Calculated properties

trigonal Sc$_{2}$H$_{2}$FBr$_{3}$ (space group P3m1, #156) was studied in GW (G0W0@r²SCAN), where its calculated minimum vertical band gap equals 5.039 eV.
CdZn3O4 (space group R-3m) was studied in PBEsol+U, where its calculated minimum vertical band gap equals 0.583 eV. When CdZn3O4 (alloy, P63mc) is measured, the band gap is 2.46 eV (film, near-band-edge luminescence).
Within revPBE0, monoclinic NaLiInSbS$_{4}$ (space group P2/m, #10) is found to have a calculated minimum vertical band gap of 2.867 eV.
Within r²SCAN, Ba2LaTaO6 (space group R-3) (-1% biaxial strain in the (11-20) plane) (remark: doubtful: the cells may differ in a second way, such as a distortion that only some of them made, so their differences needn't come from the stated change) is found to have a calculated minimum vertical band gap of 4.239 eV.
Within GW (G0W0@HSE06), hexagonal yttrium(III) phosphate (space group P6$_{2}$22, #180) is found to have a calculated minimum vertical band gap of 7.676 eV. Experiment gives YPO4 (I41/amd) an optical gap of 8.55 eV (powder, 7 K, exciton peak in VUV luminescence excitation spectrum).
Within HSE06+D3(BJ), triclinic As$_{4}$SO$_{7}$ (space group P$\bar{1}$, #2) is found to have a calculated minimum vertical band gap of 4.446 eV.
Within OFR2, orthorhombic Ga$_{3}$Al$_{2}$P$_{4}$Sb (space group Imm2, #44) (biaxial ε$_{∥}$ = +4.5%, (001) plane) is found to have a calculated minimum vertical band gap of 0.754 eV.
Within evGW@r²SCAN, trigonal CuGaP$_{2}$Se$_{6}$ (space group P$\bar{3}$1c, #163) is found to have a calculated minimum vertical band gap of 1.216 eV.
Within HSE06@PBE, LaLuO3 (space group P3m1) (-1.6% biaxial strain in the (11-20) plane) is found to have a calculated minimum vertical band gap of 6.157 eV. Measurements on LaLuO3 (Pnma) find an optical gap of 5.6 eV (at an unstated temperature, on a single crystal).
monoclinic Cd$_{3}$Zn$_{4}$SSe$_{6}$ (space group Cm, #8) (+1.5% [010] uniaxial strain, lateral dimensions fixed) was studied in HSE, where its calculated minimum vertical band gap equals 1.907 eV, its elastic strain energy equals 1.282 meV/atom and its uniaxial stress σ (positive in tension) equals 1.359 GPa.
Within GGA-PBEsol, monoclinic ZrMoWO$_{8}$ (space group Cm, #8) (under 3 GPa) is found to have a calculated minimum vertical band gap of 3.171 eV.
vacancy-ordered double perovskite rubidium chloroplatinate was studied in GW (G0W0@HSE06), where its calculated minimum vertical band gap equals 4.805 eV.
Within QSGW, trigonal AlSiO$_{3}$ (space group P$\bar{3}$1m, #162) (biaxial ε$_{∥}$ = +0.5%, (0001) plane) is found to have a calculated minimum vertical band gap of 9.438 eV.
GeSi5 (space group C222) was studied in PBEsol0, where its calculated minimum vertical band gap equals 1.712 eV.
La4SiGeBr4 (space group P2/m) (+2.4% shear strain between [100] and [010]) was studied in rev-vdW-DF2, where its calculated minimum vertical band gap equals 0.281 eV.
Within DSH, monoclinic ordered BCl$_{0.5}$Br$_{2.5}$ (space group Pm, #6) (under 1 GPa) is found to have a calculated minimum vertical band gap of 7.047 eV.
monoclinic Bi$_{6}$S$_{2}$Te$_{7}$ (space group C2/m, #12) (biaxial ε$_{∥}$ = -3%, (100) plane) was studied in HSE06+D3(BJ), where its calculated minimum vertical band gap equals 1.012 eV.
Within LC-ωPBE, MgGa2S2Se2 (space group P1) is found to have a calculated minimum vertical band gap of 8.355 eV, a G$_{H}$ of 24.10 GPa, a polycrystalline Young's modulus (Hill) of 61.22 GPa, a ν$_{VRH}$ of 0.270, a longitudinal wave velocity of the polycrystalline aggregate of 4.412 km/s and a shear sound speed (polycrystalline) of 2.476 km/s.
Within HSE, RbAu3S2 (space group C2/m) is found to have a calculated minimum vertical band gap of 2.461 eV.
Within HSE, cubic LiVOsSn (space group F$\bar{4}$3m, #216) is found to have a calculated minimum vertical band gap of 1.387 eV and a directionally averaged hole effective mass (harmonic mean) of 0.502 m_e.
Within GGA-PBEsol, K2LiAs (space group Cmcm) is found to have a calculated minimum vertical band gap of 0.892 eV.
Within HSEsol, monoclinic iridium dinitride (space group P2$_{1}$/c, #14) (biaxial ε$_{∥}$ = -2.25%, (100) plane) is found to have a calculated minimum vertical band gap of 1.800 eV.
monoclinic antimony(III) iodide (space group C2/m, #12) (constrained to the RuI$_{3}$ lattice) was studied in optB86b-vdW, where its calculated minimum vertical band gap equals 1.440 eV. Experiment gives unstrained SbI3 (R-3) a band gap of 2.3 eV.
Within vdW-DF-cx, orthorhombic RbHg$_{2}$AlTe$_{4}$ (space group I222, #23) is found to have a calculated minimum vertical band gap of 1.400 eV.